| Compound | Symmetry | Theory | Volume [Å³/atom] | observed |
|---|---|---|---|---|
| ordered MgSn0.75Si0.25N2 | P3m1, no. 156 | MACE-MPA-0 (machine-learned potential) | 13.5 | - |
| ordered AgTa0.5Nb0.5O3 | R-3, no. 148 | MACE-MPA-0 (machine-learned potential) | 12.6 | - |
| ordered BiSbTe0.25Se2.75 | Pm, no. 6 | PBE+D3(BJ) | 27.7 | - |
| anti-NiAs-type NbN | - | PET-OMat-S (machine-learned potential) | 10.9 | volume = 10.55 Å³/atom (diffraction) |
| TiMoWNiGe8 | Pm, no. 6 | PET-OMat-S (machine-learned potential) | 16.3 | - |
| NaCu4S3O | P3m1, no. 156 | GGA-PBE | 16.1 | - |
| Y5Sc3In4N12 | I-4m2 | GGA-PBEsol | 13.0 | - |
| ordered HfSn0.5Si0.25Ge0.25O4 | P-4m2, no. 115 | GGA-PBE | 12.4 | - |
| GaAl5Sb5As | Pm | SevenNet-l3i5 (machine-learned potential) | 29.1 | - |
| Tl2InGaSe4 | I-42m | GGA-PBE | 28.8 | - |
| ordered Si0.375Ge0.625 | P-43m, no. 215 | PET-OMAD-S (machine-learned potential) | 21.6 | - |
| ordered Cs0.25Rb0.75GaS2 | C2, no. 5 | PBE+D3 | 30.1 | - |
| Cs3P2BrCl8 | C2/m, no. 12 | GGA-PBEsol | 29.5 | - |
| ordered Hf2Al0.5Ga0.5 | I422, no. 97 | GGA-PBE | 20.1 | - |
| HfTi3O8 | C2/m | SevenNet-l3i5+D3(BJ) (machine-learned potential) | 11.0 | - |
| ZrNbN2 | P-6m2, no. 187 | PET-OMat-S (machine-learned potential) | 11.5 | - |
| Au3Zn | Pm-3m, no. 221 | GGA-PBEsol | 16.3 | Au3Zn (Cmce): volume = 16.26 Å³/atom (diffraction) |
| CoCu2 | Fm-3m, no. 225 | GGA-PBE | 14.1 | - |
| Ce3ZrO8 | Pm-3m | GGA-PBE | 13.0 | - |
| ordered Sn0.25Si0.5Ge0.25 | Fmm2, no. 42 | GFN1-xTB (tight binding) | 25.9 | - |
| ordered NbAs0.5P0.5 | Imm2, no. 44 | PET-OMat-S (machine-learned potential) | 17.0 | - |
| ordered CdS0.5Te0.25Se0.25 | I-42m, no. 121 | GGA-PBEsol | 27.8 | - |
| La4ScAlLu2O12 | Cm | GGA-PBE | 14.4 | - |
| ordered HfSnSe3.5S0.5 | Cm, no. 8 | PBE+D3(BJ) | 25.0 | - |
| ordered In0.125Ga0.375Al0.5 | Pm, no. 6 | PET-OMat-S (machine-learned potential) | 19.0 | - |
| hcp Sr | P63/mmc | PET-OMat-S (machine-learned potential) | 54.8 | Sr (Fm-3m): volume = 56.32 Å³/atom (diffraction) |
| Ta2Mo2CN | I-4m2, no. 119 | r2SCAN meta-GGA | 12.8 | - |
| Sr2Cu6P5 | I4/mmm, no. 139 | GGA-PBE | 16.1 | volume = 16.06 Å³/atom (293 K, diffraction) |
| HfSe2 | P21/c | GGA-PBE | 23.7 | - |
| LiNbO3 | C2/c, no. 15 | MACE-MPA-0+D3(BJ) (machine-learned potential) | 12.1 | LiNbO3 (R3c): volume = 10.62 Å³/atom (diffraction) |
| Mo3CoB3 | Cmcm | MACE-MPA-0 (machine-learned potential) | 10.3 | - |
| TiAl4 | C2/m, no. 12 | EAM (force field) | 17.0 | - |